Computed values

* MoSeTe (No. 186): r²SCAN+D3(BJ) computed band gap 0.8 eV
* Fe2Co3Pd3 (No. 99): PET-OMat-S (machine-learned potential) shear modulus (Hill average) 71.27 GPa, Young's modulus (Hill average) 181.5 GPa, elastic constant C11 186.5 GPa, elastic constant C12 99.37 GPa, elastic constant C13 109.3 GPa, elastic constant C33 192.8 GPa
* ZnLa2P2Te (No. 187): PBE elastic constant C44 -1.35 GPa
* YPb3 (No. 221): PBE volume 29 Å³/atom; vs experiment: volume = 28.05 Å³/atom (diffraction)
* NaGaSeTe (No. 99): PBEsol volume 23 Å³/atom
* LaScO3 (P3m1): PBE mean electron mass 1.04 m_e
* Mo4S3Se5 (No. 156), under biaxial strain of +0.8% in the (0001) plane: PBE0@PBE computed smallest direct gap 2.285 eV
* HfZr2O6 (No. 164): PBEsol mean electron mass 0.83 m_e
* B1 ZnO, sheared by +1.5% between the [110] and [001] axes: GW (G₀W₀@PBE) computed smallest direct gap 2.908 eV; vs experiment: unstrained ZnO (P63mc): band gap = 3.28 eV (powder, 300 K, photoluminescence)
* HfSiC2 (No. 186): PBEsol lattice constant a 3.346 Å, lattice constant c 10.71 Å, density 7.375 g/cm³, mean distance to the nearest neighbour 1.945 Å
* BaMgSe2 (R-3m), at 4 GPa: PBE+D4 (remark: doubtful; without LO-TO splitting) top optical phonon 339 cm-1
* IrCoAl2 (No. 225): PET-OMat-S (machine-learned potential) energy of formation -0.8 eV/atom
* GeSe2 (No. 164): PBE+D3(BJ) density of states within about 0.2 eV of the Fermi level 0.283 states/eV per atom, mean Fermi velocity 3.292 10⁵ m/s
* NbWS4 (P-6m2): optB88-vdW energy of formation -1.1 eV/atom
* Mn3GeC (No. 221): LDA (remark: doubtful: it includes the strain energy of another functional's geometry) energy of formation -0.1 eV/atom
* BiRuO3 (No. 161): PBEsol density of states within about 0.2 eV of the Fermi level 0.660 states/eV per atom